DFT results

Formula; Space group; Case; Theory; Remark; Result; measured
(102)-oriented tetragonal sodium tantalum oxide surface; P4/mbm; -; r2SCAN; -; VBM depth below vacuum 6.70 eV; -
(331)-oriented Zn3BeTe4 surface; P-43m; -; r2SCAN; -; γ_surf 0.45 J/m²; -
CdZn15Si8O40; P1; -; HSE06; -; computed energy band gap 4.24 eV; -
Cu3TaSe2S2; Cmm2; -; HSE06; -; "computed smallest direct band-gap energy Eg,dir 3.14 eV; computed SOC-corrected band gap 2.57 eV"; -
(103)-oriented YFe2B2 surface; I4/mmm; -; r2SCAN; -; γ_surf 2.00 J/m²; -
Ba4Zr3O10; I4/mmm; -; DD-r2SCANH with spin-orbit coupling; -; computed energy band gap 5.66 eV; -
Li5Bi; P-3m1; -; r2SCAN; -; incompressibility 23 GPa; -
(010)-oriented indium niobate surface; P2/c; -; the study of adsorption in HSE06+D4 (starting from r2SCAN's structures); -; ΔE_ads of H (HSE06-D4) 0.29 eV; -
chalcopyrite ZnGeSb2; -; -; the study of doping limits (r2SCAN, against HSE06's band edges); -; "upper limit of the Fermi level under n-type doping, measured down from the CBM 0.05 eV; lowest Fermi level attainable by p-type doping, referenced to the VBM -0.48 eV; min(n-type doping limit below CBM, p-type doping limit above VBM) -0.48 eV"; -
cesium lead tribromide; Pnma; -; HSE06+D3; -; computed energy band gap 3.69 eV; -
PrNiGe; I41md; -; r2SCAN, from the Fermi surface; -; average plasma frequency 3.09 eV; -
(001)-oriented TiTaCu surface; P4/nmm; -; r2SCAN; -; γ_surf 2.15 J/m²; -
LiHg12; Im-3; -; r2SCAN+rVV10; -; {100} Wulff area fraction 0.0 %; -
Ca4PdCu3; Pmm2; -; r2SCAN; -; "elongation of the crystal's equilibrium form 1.02; particle flatness (Wulff model) 1.4; fraction of the Wulff shape covered by the predominant {hkl} family 45 %; average surface energy γ_avg of the Wulff particle 0.69 J/m²; formation energy of a 5-nanometer particle -0.129 eV per atom; Wadell sphericity of the Wulff polyhedron 0.89"; -
(0001)-oriented Ba2PbB6O12 surface; R-3; -; r2SCAN; -; VBM depth below vacuum 5.13 eV; -
V3N2; R-3c; -; r2SCAN; -; atomic volume 9.7 Å³ per atom; -
HfTiP; Pnma; -; r2SCAN; -; "shear modulus of elasticity 101 GPa; E-modulus 252 GPa"; -
Tl2Hg3Se4; C2/c; -; HSE06; -; computed smallest direct band-gap energy Eg,dir 1.95 eV; optical gap = 1.57 eV (at an unstated temperature)
CdInPSe; Pmn21; -; derived from HSE06, and from the study of doping limits (r2SCAN, against HSE06's band edges); -; doping-limit window width 1.42 eV; -
Cs4Cu3F10; C2/m; -; r2SCAN+U+rVV10; -; atomic volume 17.7 Å³ per atom; Cs4Cu3F10 (P-1): volume = 18.43 Å³/atom (diffraction)
wurtz-stannite Li2CdSnS4; -; -; r2SCAN+rVV10; -; "average surface energy γ_avg of the Wulff particle 0.489 J/m²; formation energy of a 5-nanometer particle -0.912 eV per atom"; -
Fe8AuSe15; P1; -; r2SCAN; -; "largest atom-resolved magnetic moment 3.32 μB; net magnetization 0.02 T; magnetic energy difference ΔE = E_other − EFM (lowest-energy other order) -125 meV per magnetic atom"; -
(100)-oriented Zn5In2Te8 surface; I-4m2; -; r2SCAN+rVV10; -; γ_surf 0.40 J/m²; -
CsLuZnSe3; Cmcm; -; r2SCAN+rVV10; -; "shear modulus of elasticity 21 GPa; E-modulus 51 GPa"; -
(11-2)-oriented Sr2SiS4 surface; P21/m; -; r2SCAN+rVV10; -; γ_surf 0.57 J/m²; -
La2Si3O9; P63/m; -; PBE0; -; computed energy band gap 7.01 eV; -
(0001)-oriented SnGe7Te8 surface; R3m; -; r2SCAN+rVV10; -; γ_surf 0.39 J/m²; -
(10-11)-oriented Ni4Ga3Si surface; R3; -; r2SCAN; on the second side of (10−11), next to Ga and Ni; final-state energy for H2 dissociation onto adjacent sites (r2SCAN) -0.16 eV; -
Ag2ZrTeO6; R3; (0001) surface; r2SCAN; -; γ_surf 0.32 J/m²; -
La3Mo14O30; P-1; -; r2SCAN; -; incompressibility 212 GPa; -
(110)-oriented Al2GeTe surface; I-42d; -; band alignment in G0W0 (on r2SCAN's bands); -; "G₀W₀ band-edge margin for HER at pH 7 0.15 eV; O₂/H₂O redox energy at pH 7 relative to the G0W0 quasiparticle VBM 0.50 eV; G₀W₀ minimum band-edge margin for overall water splitting at neutral pH on the lowest-energy surface 0.15 eV"; -
(11-20)-oriented Ge2TeSe surface; R3m; -; HSE06, as a correction to r2SCAN+rVV10; -; "HSE06-calculated ionization energy (IE) 4.75 eV; hybrid-functional (HSE06) electron affinity at the most stable facet 4.01 eV"; -